Simulation summary

formula & symmetry & case & theory & remark & result & experimental value \\
\hline
W$_4$B$_3$ & C2/m, no. 12 & - & PET-OMat-S (machine-learned potential) & - & lowest zone-center optical phonon frequency (negative if imaginary) 129.2 cm⁻¹ & - \\
Ti$_3$Cu$_4$Ge$_2$ & P-62m, no. 189 & (10-10) slab, slab thickness = 21.2 Å & HISS & - & electron work function 3.63 eV & - \\
NaAsS2 & C2/c & (001) surface, 8.2 Å film & HSE06 & - & calculated VBM–CBM gap 1.86 eV & bulk NaAsS2 (P21/c): band gap = 2.23 eV \\
TiFe$_2$Rh & F-43m, no. 216 & (110) slab, slab thickness = 4.2 Å & PBEsol+SOC & doubtful & specific surface energy 2.36 J/m² & - \\